{"compound": "Pb3MgSe4", "space_group": "I4/mmm", "method": "DFT-PBEsol", "calculated smallest direct gap [eV]": 0.211}
{"compound": "SnSe", "space_group": "I4/m", "method": "DFT-PBEsol", "average volume per atom [Å3/atom]": 31.7, "experimental value": "SnSe (Fm-3m): volume 27.27 Å³/atom (diffraction)"}
{"compound": "Ni2In", "space_group": "Cmcm", "system": "+1.5% uniaxial strain along [100]", "method": "PET-MAD-S 1.6 (machine-learned potential)", "average volume per atom [Å3/atom]": 13.6, "experimental value": "unstrained Ni2In (P63/mmc): volume 13.56 Å³/atom (diffraction)"}
{"compound": "MnFe4Ni15", "space_group": "P4/mmm", "method": "PET-OMat-S (machine-learned potential)", "average volume per atom [Å3/atom]": 11.1}
{"compound": "FeNi9Zn2", "space_group": "P4/mmm", "system": "at 2.5 GPa", "method": "DFT-r2SCAN", "DOS within ~0.4 eV of E_F [states/eV per atom]": 0.740, "degree of spin polarisation around E_F [%]": -50.90, "highest spin magnetic moment among all atomic sites [Bohr magnetons]": 3.105}
{"compound": "C12H10N2Te2", "space_group": "P1", "method": "rVV10", "remark": "doubtful: the cell isn't fully relaxed", "average volume per atom [Å3/atom]": 11.6}
{"compound": "Ti4InAs3", "space_group": "P63/mmc", "system": "+3% biaxial strain in the (11-20) plane", "method": "DFT-r2SCAN", "DOS within ~0.4 eV of E_F [states/eV per atom]": 0.665, "E_strained − E_unstrained [meV per atom]": 17.12, "average in-plane normal stress (+ tensile, − compressive) [GPa]": 5.024}
{"compound": "Fe6SnSi", "space_group": "P4/mmm", "system": "+2.4% uniaxial strain along [110]", "method": "DFT-r2SCAN", "total magnetic moment per atom [μ_B/atom]": 1.72}
{"compound": "AlAsS2", "space_group": "P2/c", "system": "at 6 GPa", "method": "DFT (LDA)", "calculated bandgap energy [eV]": 0.00}
{"compound": "C2HgN2", "space_group": "I-42d", "method": "HSE06+D3", "calculated bandgap energy [eV]": 6.26}
{"compound": "VCo2Pb", "space_group": "I4/mmm", "system": "on the lattice of VCo2Ge", "method": "HSE12s", "calculated bandgap energy [eV]": 0.00}
{"compound": "Cs2SiCl5Br", "space_group": "I4mm", "method": "DD-RSH-CAM", "calculated smallest direct gap [eV]": 5.937}
{"compound": "Ti3MnS6", "space_group": "R-3", "method": "rSCAN", "total magnetic moment per atom [μ_B/atom]": 0.34}
{"compound": "β-GaS", "space_group": "P63/mmc", "method": "HSE06+D3", "average volume per atom [Å3/atom]": 21.9, "experimental value": "volume 21.57 Å³/atom (diffraction)"}
{"compound": "Ba2Ag4InSn3", "space_group": "P-4m2", "method": "MS-B86bl", "DOS within ~0.2 eV of E_F [states/eV per atom]": 0.458}
{"compound": "Ga4In3P5As2", "space_group": "R3m", "system": "-1.5% biaxial strain in the (0001) plane", "method": "DFT-PBEsol", "calculated smallest direct gap [eV]": 0.172}